First-principles data

According to DFT-HSE06, chalcopyrite SnCdAs2 has a bulk modulus of 55 GPa.
At the DFT-r2SCAN level, NbS2Cl2 (space group C2/m) shows a formation energy of -1.2 eV per atom.
In the lab, MnCuO2 (C2/m) shows a volume of 11.38 Å³/atom (diffraction). At the HSEsol level, crednerite MnCuO2 shows a volume of 11 Å³ per atom.
According to revTPSS, rock-salt CaTe has a calculated least direct gap of 2.73 eV.
At the rVV10 level, PtCe (space group Cmcm) shows a magnetic moment of 0.4 μB per atom.
Experimentally, LiF (Fm-3m) has a = 4.027 Å (NaCl structure, 299 K). According to rVV10, LiF (space group Fm-3m) has a lattice constant a of 4.031 Å.
Experiment gives Ta2Sn2O7 (Fd-3m) a = 10.48 Å (pyrochlore). According to revPBE, Ta2Sn2O7 (space group Fd-3m) has a lattice constant a of 10.778 Å.
Measurements on AlSb (F-43m) find a refractive index of 3.2 (cubic, at 5000 nm). According to DFT-r2SCAN, AlSb (r2SCAN-D4 optimized structure) (remark: of the electrons alone, at long wavelengths) has a refractive index of 3.19 and a birefringence of 0.000.
As measured, Rh2S3 (Pbcn) has a band gap of 0.8 eV (300 K, thermal activation). According to HISS, bowieite (Rh2S3) (structure from r2SCAN relaxation) has a calculated band gap of 1.6 eV.
In the lab, TiCl2 (P-3m1) shows a = 3.561, c = 5.875 Å. At the PBE0 level, CdI2-type TiCl2 shows a lattice constant a of 3.701 Å and a lattice constant c of 6.742 Å.
When Ni3Fe (Pm-3m) is measured, the volume is 11.14 Å³/atom (diffraction). At the AM05 level, L12 Ni3Fe shows a volume of 11 Å³ per atom.
According to LAK, L21 TiRu2Si has a volume of 14 Å³ per atom.
In the lab, NbCsB2O6 (Pmn21) shows a volume of 14.58 Å³/atom (diffraction). At the LAK level, NbCsB2O6 (space group Pmn2_1) shows a volume of 15 Å³ per atom.
According to revPBE, BeI2 (space group I4_1/acd) (remark: it relaxed far from the starting structure) has a calculated least direct gap of 4.14 eV.
When FeB (Pnma) is measured, the volume is 8.23 Å³/atom (300 K, diffraction). According to revPBE, β-FeB (space group Pnma) has a volume of 8 Å³ per atom.
In the lab, BiPdGd (F-43m) shows a Young's modulus of 102 GPa (half-Heusler, polycrystal, PEM). According to AM05, half-Heusler BiPdGd has an isotropic shear modulus of 40.0 GPa, an isotropic Young's modulus of 104 GPa, an isotropic Poisson's ratio of 0.294, an elastic constant C11 of 138 GPa, an elastic constant C12 of 56.9 GPa and an elastic constant C13 of 56.9 GPa.
At the DFT-PBE level, In2Zn2S5 (space group R3m) shows a formation energy of -0.6 eV per atom.
According to DFT-HSE06, Al3Na5F14 (space group P4/mnc) has a calculated band gap of 9.0 eV.
Experiment gives AlO2H (Pnma) a bulk modulus of 145.3 GPa (ultrasonics by Haussühl). At the PBE0 level, alpha-AlO2H shows a bulk modulus of 155 GPa.
Experiment gives SnIrZr (P-62c) a = 7.321, c = 7.322 Å (single crystal, single-crystal X-ray diffraction). At the r²SCANh level, SnIrZr (space group P-62c) shows a lattice constant a of 7.326 Å and a lattice constant c of 7.386 Å.
When MgO (Fm-3m) is measured, the band gap is 7.8 eV. According to an optimally tuned hybrid, MgO (structure from r2SCAN relaxation) has a calculated band gap of 8.2 eV.
According to r²SCAN0, CuF (space group F-43m) has a formation energy of -1.2 eV per atom.
Experimentally, LiOH (P4/nmm) has a formation enthalpy of -484.93 kJ/mol (298.15 K). At the DFT-PBEsol level, LiOH (space group P4/nmm) shows a formation energy of -1.6 eV per atom.
In the lab, Pt2Si (I4/mmm) shows a formation enthalpy of -190 kJ/mol (298.15 K, calorimetry). According to HSEsol, alpha-Pt2Si has a formation energy of -0.9 eV per atom.
Measurements on PbCu2O2 (C2/c) find a band gap of 1.7 eV (powder, optical measurement). At the r²SCANh level, PbCu2O2 (space group C2/c) shows a calculated band gap of 1.6 eV.
Measurements on TlMnCl3 (phase not stated) find an ordered moment of 4.7 μB (for Mn, 77 K). According to revTPSS, cubic perovskite TlMnCl3 (space group Pm-3m) has a spin moment of Mn of 4.28 μB.
In experiments on FeAgSe2 (I-42d), the band gap is 0.23 eV (chalcopyrite). According to PBE0, chalcopyrite FeAgSe2 (structure from r2SCAN relaxation) has a calculated band gap of 2.4 eV.
According to DFT-HSE06, double perovskite NbGdBa2O6 (space group I4/m) (structure from r2SCAN relaxation) (remark: on the structure from r²SCAN) has an electronic permittivity of 4.27.
At the r²SCAN+D4 level, hübnerite (WMnO4) (remark: in its own antiferromagnetic order) shows a magnetic moment of 0.0 μB per atom.
According to r²SCAN+rVV10, Li2Pt3B (space group P4332) has a formation energy of -0.6 eV per atom.
Measurements on Y2O3 (Ia-3) find a formation enthalpy of -1908.5 kJ/mol. At the rVV10 level, cubic Y2O3 shows a formation energy of -3.8 eV per atom.
At the DFT-r2SCAN level, Ga2SrS4 (space group Fddd) (remark: of the electrons alone, at long wavelengths) shows a refractive index of 2.20 and a birefringence of 0.218.